[PET-OMAD-S (machine-learned potential)] Cu2Zr2SiGeP2 [P21/m, No. 11], superlattice with a 2 + 2 repeat: formation enthalpy = -0.8 eV per atom
[PET-MAD-S 1.6 (machine-learned potential)] InAl2NAs2 [P3m1]: atomic volume = 20 Å3/atom
[DFT (r2SCAN)] AlTi2HfN [Cmcm, No. 63]: density = 7.098 g/cc, average nearest-neighbor distance ⟨dNN⟩ = 2.255 angstrom, lattice parameter a = 3.127 angstrom, unit-cell parameter b = 10.78 angstrom, cell length c = 8.753 angstrom, mean separation ⟨d⟩ between titanium and its 2 closest neighbors = 2.092 angstrom
[MS2] TaCo4Cu [F-43m]: N(E) within ~0.4 eV of EF = 0.647 states/eV per atom, degree of spin polarisation around EF = 0.58 %, highest spin magnetic moment among all atomic sites = 0.834 Bohr magnetons
[AM05] Au3Cu3Pt2 [P2/m, No. 10], superlattice with a 1 + 1 repeat (remark: doubtful: it includes the strain energy of another functional's geometry): formation enthalpy = -0.1 eV per atom
[hybrid DFT (HSE06)] CdMnCs2Br6 [P-3m1, No. 164], superlattice with a 1 + 1 repeat: atomic volume = 36 Å3/atom
[HSE06+D3(BJ)] VNbTe4 [P-3m1, No. 164], superlattice with a 1 + 1 repeat: net spin moment = 0.3 μB/atom
[DFT (r2SCAN)] AlNb [P4/mmm, No. 123]: density = 5.951 g/cc, average nearest-neighbor distance ⟨dNN⟩ = 2.827 angstrom, lattice parameter a = 2.827 angstrom, cell length c = 4.186 angstrom, mean separation ⟨d⟩ between niobium and its 12 closest neighbors = 2.872 angstrom
[DFT (LDA)] WLaN2 [P4/mmm, No. 123] (remark: doubtful: it includes the strain energy of another functional's geometry): formation enthalpy = -1.4 eV per atom
[DFT (r2SCAN)] ZnIr2YLa [Pmmn, No. 59], superlattice with a 2 + 2 repeat: calculated energy band gap = 0.0 eV
[SevenNet-0 (machine-learned potential)] Zr2SrBaAs4 [P-3m1, No. 164], superlattice with a 2 + 2 repeat: bulk modulus = 57 GPa
[DFT (r2SCAN)] Sc6AsPS4 [Pmmm, No. 47], superlattice with a 1 + 1 repeat: formation enthalpy = -2.0 eV per atom
[DFT (r2SCAN)] Ni2B [P63/mmc]: calculated energy band gap = 0.0 eV; vs measured: Ni2B (I4/mcm): band gap 0 eV (metallic, no gap)
[hybrid DFT (HSE06)] CoCr3Nb2 [R-3m, No. 166] (remark: doubtful: the cells may be in different spin or electronic states, so their differences needn't come from the stated change): formation enthalpy = 0.7 eV per atom
[DFT (LDA)] CoRuIrMgC [Pmmm, No. 47], superlattice with a 1 + 1 repeat: formation enthalpy = 0.0 eV per atom
[SevenNet-0 (machine-learned potential)] rock-salt PbS: polycrystalline longitudinal elastic wave velocity vl = 3.304 km/s, shear sound speed (polycrystalline) = 1.764 km/s, Debye temperature (elastic) = 195.2 K; vs measured: longitudinal speed of sound 3.75 km/s (298 K), transverse speed of sound 2.05 km/s (from the shear modulus and density), Debye temperature 227 K (200 K, calorimetric)
[DFT (r2SCAN)] AgCuO3 [P2, No. 3], superlattice with a 2 + 2 repeat (remark: doubtful): directionally averaged hole effective mass (harmonic mean) = 3.943 m_0
[PET-OMat-S (machine-learned potential)] Zn4PtPdY6 [Pmmm, No. 47], superlattice with a 1 + 1 repeat: Hill-averaged shear modulus GH = 33.28 GPa, polycrystalline Young's modulus (Hill) = 85.95 GPa, Poisson's ratio (Hill) = 0.291, polycrystalline longitudinal elastic wave velocity vl = 4.083 km/s, shear sound speed (polycrystalline) = 2.215 km/s, Debye temperature (elastic) = 261.2 K
[PBEsol+D3(BJ)] BiCs2SbTe4 [Pm, No. 6], superlattice with a 2 + 2 repeat (remark: doubtful: it includes the strain energy of another functional's geometry): formation enthalpy = -0.6 eV per atom
[DFT (PBEsol)] SnPd4Ca2GeSi2 [P4mm, No. 99], superlattice with a 1 + 1 repeat: N(E) within ~0.4 eV of EF = 0.506 states/eV per atom
[DFT (LDA)] PdCoHf2 [Amm2, No. 38] (remark: doubtful: it includes the strain energy of another functional's geometry): formation enthalpy = -0.5 eV per atom
[MACE-MPA-0 (machine-learned potential)] GaAuCu2Se2S2 [Fmm2, No. 42], superlattice with a 1 + 1 repeat: formation enthalpy = -0.3 eV per atom
[hybrid DFT (HSE06)] Rh2IrCoMo2Ta2 [Pmmm, No. 47], superlattice with a 1 + 1 repeat: N(E) within ~0.4 eV of EF = 0.588 states/eV per atom, Hill-averaged shear modulus GH = 118.5 GPa, polycrystalline Young's modulus (Hill) = 312.2 GPa, Poisson's ratio (Hill) = 0.317, polycrystalline longitudinal elastic wave velocity vl = 5.535 km/s, shear sound speed (polycrystalline) = 2.864 km/s
[MVS] Nb2Ir3Ru3 [P-6m2], 1 + 1 superlattice: N(E) within ~0.4 eV of EF = 0.944 states/eV per atom
[DFT (r2SCAN)] CoTa [Pm-3m, No. 221] (remark: not the ground state): calculated energy band gap = 0.0 eV
[hybrid DFT (HSE06)] La4GeSi3 [Pmm2, No. 25]: formation enthalpy = -0.9 eV per atom
[DFT (PBEsol)] MgTiIrZn [F-43m]: N(E) within ~0.4 eV of EF = 0.650 states/eV per atom
[DFT (PBEsol)] Co4NbTi [Pmma, No. 51], superlattice with a 2 + 2 repeat: formation enthalpy = -0.2 eV per atom
[vdW-DF2] CoFe2Cr [I-4m2, No. 119]: N(E) within ~0.4 eV of EF = 1.361 states/eV per atom, degree of spin polarisation around EF = -6.52 %, highest spin magnetic moment among all atomic sites = 0.571 Bohr magnetons
[PET-OMat-S (machine-learned potential)] Pt2Pd2Ni2AlGa [Pmmm], 1 + 1 superlattice: bulk modulus = 183 GPa
[DFT (LDA)] Zr2SiGe [Pmc21], 1 + 1 superlattice: N(E) within ~0.4 eV of EF = 0.317 states/eV per atom
[hybrid DFT (HSE06)] chalcopyrite ZnSnAs2 [I-42d]: directionally averaged hole effective mass (harmonic mean) = 0.099 m_0; vs measured: hole mass 0.5 m_e (effective mass from transport measurements)